formula, space group, system, functional, remark, result, lab value
ordered CuGaTe0.5S1.5, C2, -, PBEsol, -, "speed of sound (longitudinal, polycrystalline) 4.925 km s⁻¹; polycrystalline shear wave velocity 2.593 km s⁻¹; Debye temperature (elastic) 317.2 K", -
ordered HgMnS1.5Te0.5, Pm, -, HSEsol, -, calculated energy band gap 0.56 eV, -
In2AsSb, Pmm2, -, r2SCAN, without LO-TO splitting, maximum zone-center phonon frequency (no LO-TO splitting) 215 cm-1, -
YScW10, C2/m, -, HSE06, -, density of states within about 0.4 eV of the Fermi energy 0.524 states/eV per atom; ΔE_mix vs. Cmmm ScW5 and Cmmm YW5 4.684 meV atom⁻¹, -
alpha-P4S5, -, -, r2SCAN+D3(BJ)-ATM, -, ΔEf -0.25 eV/atom, formation enthalpy = -72.8 kcal/mol (298 K)
K3ScCl6, R-3, +1.6% uniaxial strain along [0001], PBEsol, -, calculated smallest direct gap 4.278 eV, -
tetragonal YOF, -, "+4.5% shear, axes [110] and [001]", CAM-B3LYP, -, calculated energy band gap 9.66 eV, unstrained YOF (R-3m): band gap = 7.2 eV (powder)
SrRu2GeAs, I4mm, -, HISS, -, "elastic tensor component C33 106.7 GPa; elastic tensor component C44 60.67 GPa; polycrystalline Poisson's ratio ν (Hill average) 0.184; speed of sound (longitudinal, polycrystalline) 4.931 km s⁻¹; polycrystalline shear wave velocity 3.069 km s⁻¹; Debye temperature (elastic) 378.8 K", -
Zr3Pd2Zn, P4mm, -, r2SCAN, -, "density of states within about 0.2 eV of the Fermi energy 0.780 states/eV per atom; direction-averaged Drude plasma frequency 3.080 eV; unscreened plasma energy in the basal plane 3.472 eV; Drude plasma energy ħω_p along the c axis 2.085 eV; product of resistivity and electron mean free path, averaged over directions 17.39 10⁻¹⁶ Ω m²; (ρλ)_ab 13.29 10⁻¹⁶ Ω m²", -
SrAl2P2, R-3m, -, PBEsol, -, ΔEf -0.72 eV/atom, -
Ta2MoSe4Te2, P3m1, under uniaxial strain of -2.4% in the [11-20] direction, optB88-vdW, -, calculated energy band gap 0.00 eV, -
Ba2LaRuO6, R-3, under uniaxial strain of +1% in the [0001] direction, PBEsol, not the ground state; doubtful: the gap is so narrow that the bands may be crossed or inverted, calculated energy band gap 0.14 eV, -
Au2Ga2S3Se, C2, -, GAM, without LO-TO splitting, maximum zone-center phonon frequency (no LO-TO splitting) 315 cm-1, -
InAl2B2As5, R3m, +3.38% shear strain between [11-20] and [0001], r2SCAN, -, strain-induced change in total energy 3.035 meV atom⁻¹; σ_shear 1.422 GPa, -
TiTaPtAl3, Amm2, -, LDA, -, ΔEf -0.56 eV/atom, -
KNaTe, P-62m, -, SevenNet-l3i5 (machine-learned potential), -, "elastic tensor component C44 10.87 GPa; polycrystalline Poisson's ratio ν (Hill average) 0.277; speed of sound (longitudinal, polycrystalline) 3.291 km s⁻¹; polycrystalline shear wave velocity 1.829 km s⁻¹; Debye temperature (elastic) 185.7 K", -
Ti2Ag4Ni2B, I4/mmm, -, PBEsol, -, magnetization M 0.37 μB/atom, -
ZnPbSSe, P-6m2, -, r2SCAN+rVV10, -, density ρ 7.182 g/cc; ⟨dNN⟩ 2.756 Å; a-axis lattice constant 3.890 Å; unit-cell parameter c 13.54 Å; average distance from the Zn site to its 7 nearest neighbors 2.673 Å, -
BeCdSe2, Pmn21, -, PBEsol, without LO-TO splitting, maximum zone-center phonon frequency (no LO-TO splitting) 518 cm-1, -
Ca4AsSeSCl, I-4m2, under uniaxial strain of -0.5% in the [100] direction, LDA, -, strain-induced change in total energy 0.233 meV atom⁻¹; longitudinal stress in uniaxial tension (+) or compression (−) -0.641 GPa, -
Ga3B2P5, R3m, -, r2SCAN+rVV10, -, volume per atom 16.6 Å³ per atom, -
Ca3PbF8, Pm-3m, (001) plane strained biaxially by -0.8%, r2SCAN, -, density ρ 4.658 g/cc; ⟨dNN⟩ 2.384 Å; shortest F–neighbor distance in the first coordination shell 2.374 Å; first-shell F bond distance (max.) 2.905 Å; lattice strain perpendicular to the (001) planes 0.566 %, -
NiPtPd8Bi2, C2/m, external pressure of 4.5 GPa, PBEsol, -, density of states within about 0.4 eV of the Fermi energy 0.853 states/eV per atom, -
LaIrSiN, P4/nmm, -, r2SCAN, -, intrinsic resistivity at 300 K 36.5 μΩ-cm, -
CdHgSeTe, P-6m2, -, v2-sregTM, doubtful: the gap is so narrow that the bands may be inverted, hole eff. mass (directional harmonic avg.) 0.236 mₑ, -
B3PAsSb, P3m1, -, PET-OMAD-S (machine-learned potential), -, bulk modulus B 130 GPa, -
Pd2Ag3, C2/m, -, EAM (force field), -, "modulus of rigidity (Hill average) 37.69 GPa; Young's modulus E in the Hill approximation 103.2 GPa; polycrystalline Poisson's ratio ν (Hill average) 0.369; speed of sound (longitudinal, polycrystalline) 4.032 km s⁻¹; polycrystalline shear wave velocity 1.836 km s⁻¹; Debye temperature (elastic) 244.9 K", -
Ti2VZn, P4/mmm, -, AM05, -, density of states within about 0.2 eV of the Fermi energy 1.441 states/eV per atom; average vF 2.417 10⁵ m/s, -
ordered Sr0.5Ca0.5AuGa, P-3m1, under uniaxial strain of +0.75% in the [1-100] direction, HSE06, -, frequency of the lowest Γ-point optical mode (negative values denote imaginary frequencies) 58.19 cm-1, -
MnSi4, Im-3m, -, PBEsol, without LO-TO splitting, maximum zone-center phonon frequency (no LO-TO splitting) 524 cm-1, -
Cu2ZnSiS2Se2, C2, -, HSE06, -, ΔEf -0.62 eV/atom, -
MgZrIrIn, F-43m, +3% uniaxial strain along [110], MS2, -, strain-induced change in total energy 7.055 meV atom⁻¹; longitudinal stress in uniaxial tension (+) or compression (−) 4.369 GPa, -